Formula; Symmetry; System; Theory; Remark; Result; expt.
InAlN2; I-42d, #122; (110) surface plane, 5.0 Å slab; DFT-PBEsol; -; "mean nearest-neighbour (NN) spacing 1.890 Å; z_max − z_min of the slab's atomic positions 3.688 Å; min. internuclear distance 1.804 Å"; -
Pd3PtGe2Si2; Cm, #8; -; DFT (r2SCAN); doubtful: it includes the strain energy of another functional's geometry; Pd2GeSi–Pt2GeSi mixing energy (Cm endmembers as reference) -10.82 meV/atom; -
Sn2SSe3; P3m1, #156; Nb incorporated on the Sn sublattice (Nb_Sn) (next to 6 Se), substitution level 1/8; PBE+D3(BJ); doubtful: the moment doesn't fit the electron count, so bands are partly filled on this k-mesh; "net spin magnetisation per cell 0.668 μB; max. atomic spin moment m_s 0.226 μB"; -
Zr2Ir; I4/mcm, #140; -; DFT-PBEsol; -; "cell length a 6.463 Å; cell parameter along the c axis 5.657 Å; density 10.53 g/cm^3; mean nearest-neighbour (NN) spacing 2.786 Å; min. internuclear distance 2.786 Å"; a = 6.51 Å (polycrystal, powder X-ray diffraction)